First-principles data

According to r²SCAN, Al$_2$As$_5$Ga$_4$Sb in C2, no. 5 has a calculated bandgap energy of 0.00 eV.

According to HSE, AgHg2GaSe3S in Cm has a ΔE$_f$ of -0.44 eV per atom.

At the HSE level, AlC$_2$GaTi$_6$ in Fm$\bar{3}$m, no. 225 shows a calculated bandgap energy of 0.00 eV.

According to HSE, Co3Ga2Al in P4/mmm (remark: without LO-TO splitting) has a highest Γ-point phonon frequency of 395 cm-1.

According to HSE12s+SOC, AsPd$_5$Sc in P4/mmm, no. 123 has an atomic volume of 15.9 Å³/atom.

According to B1WC, zinc-blende BP in F-43m (-2% uniaxial strain along [110]) has a calculated E$_g$ (direct) of 4.083 eV. Experimentally, BP (F-43m) has a smallest direct gap of 4.25 eV (film, photo- and electroreflectance).

According to r2SCAN+D3(BJ)-ATM, AlCuS$_4$Zn$_2$ in I$\bar{4}$2m, no. 121 has an atomic volume of 18.8 Å³/atom.

According to vdW-DF3-opt2, CoHgMg$_2$Zn$_2$ in C2/m, no. 12 has an average DOS within approximately ±0.2 eV of the Fermi level of 0.502 states/eV per atom.